| formula | symmetry | case | theory | result | experimental value |
|---|---|---|---|---|---|
| NbPt2Al | P4/mmm | - | r2SCAN | resistivity from phonons at 300 K (in the basal plane) 18.12 μΩ cm; resistivity from phonons at 300 K (along c) 22.71 μΩ cm; electron-phonon coupling constant λ 0.592; electrons' mean free path at 300 K 7.346 nm | - |
| Mo3S3Se2Te | Cm | - | r2SCAN+D3(BJ) | formation energy -0.82 eV per atom | - |
| L12 TaCo3 | Pm-3m | biaxial ε∥ = +1.5%, (001) plane | PET-MAD-S 1.6 (machine-learned potential) | volume 11.9 Å³ per atom | unstrained TaCo3 (Pm-3m): volume 12.36 Å³/atom (diffraction) |
| BaCa2P2 | P-3m1 | -1.5% uniaxial deformation along [11-20] | PBEsol | static dielectric constant 16.1 | - |
| HfHgSe2 | R-3m | in the unit cell of HfHgS2 | HSE06 | theoretical band gap 0.21 eV | - |
| fct iron platinum | - | - | BEEF-vdW | magnetic moment 1.66 μB per atom | net moment 1.7 μB/atom |
| NbWSi2C4 | P3m1 | - | r2SCAN | lowest optical phonon at the zone centre (negative if imaginary) 87.81 cm⁻¹ | - |
| MgCdSSe | P3m1 | at a pressure of 1.5 GPa | PBEsol | volume 24.7 Å³ per atom | - |
| MgCdO2 | R3m | - | RPA@r2SCAN | energy relative to the R-3m structure 93.31 meV/atom | - |
| Y2ZrP3 | I4/mmm | biaxial ε∥ = +1%, (001) plane | PET-OMat-S (machine-learned potential) | energy relative to the unstrained cell 3.267 meV/atom; mean in-plane stress, positive in tension 2.424 GPa | - |
| Si7Ge5P16 | P1 | - | r2SCAN | hole mass (harmonic mean over directions) 1.698 m_e; highest zone-centre vibration of the computed cell 520.8 cm⁻¹; energy of mixing from Si3P4 and Ge3P4 in the P31c structure 2.374 meV/atom | - |
| Fe3CoMn2 | P4/mmm | at a pressure of 5 GPa | SevenNet-l3i5 (machine-learned potential) | volume 10.7 Å³ per atom | - |